DFT results

According to MACE-MPA-0+D3(BJ) (machine-learned potential), rhombohedral SnSi3O8 (R3m) has an E_f of -2.49 eV/atom. According to GGA-PBE, hexagonal TaN (P6_3/mmc) (-1.5% (11-20) biaxial strain, out-of-plane dimension fixed) has a calculated band gap of 0.00 eV. Experimentally, unstrained TaN (ε, hexagonal, P-62m) has a band gap of 0 eV (a metal, no gap). At the GFN1-xTB (tight binding) level, wurtzite GaAs (P63mc) shows a bulk modulus of 56 GPa. In experiments on GaAs (F-43m), the bulk modulus is 75.4 GPa (single crystal, 298 K, from single-crystal elastic constants). At the GGA-PBE level, cubic Ba2TiSnO6 (Fm-3m) (+0.8% (001) biaxial strain) shows a cell volume per atom of 14.1 Å3/atom. According to r²SCAN, HfN (P63/mmc) (+1.6% uniaxial strain along [0001]) (remark: doubtful) has a Fermi velocity averaged over the Fermi surface of 6.719 10⁵ m/s. According to LDA, stannite Cu2ZnGeTe4 (+2.4% (001) biaxial strain) has a lattice parameter a of 6.056 Å, a unit-cell edge length c of 11.37 Å, a mass per unit volume of 6.177 g/cm³, a mean nearest-neighbor separation of 2.541 Å, a distance from copper to the closest atom in its first coordination shell of 2.510 Å and a maximum first-shell Cu–neighbour separation r_max of 2.510 Å. Measurements on unstrained Cu2ZnGeTe4 (stannite, I-42m) find a density of 6.067 g/cm³ (300 K, X-ray). Measurements on unstrained Cu2ZnGeTe4 (I-42m) find a = 5.999, c = 11.918 Å (powder X-ray diffraction). At the GGA-PBE level, tetragonal NaAlH4 (-1.5% (001) biaxial strain) shows a lattice strain perpendicular to the (001) planes of 1.052 %. According to GGA-PBEsol, orthorhombic BaPbTi2O6 (Pmm2) (-1.6% (010) biaxial strain) has a lattice parameter a of 3.871 Å, a cell length b of 7.942 Å, a unit-cell edge length c of 4.025 Å, a mass per unit volume of 7.196 g/cm³, a mean nearest-neighbor separation of 2.047 Å and a distance from lead to the closest atom in its first coordination shell of 2.529 Å.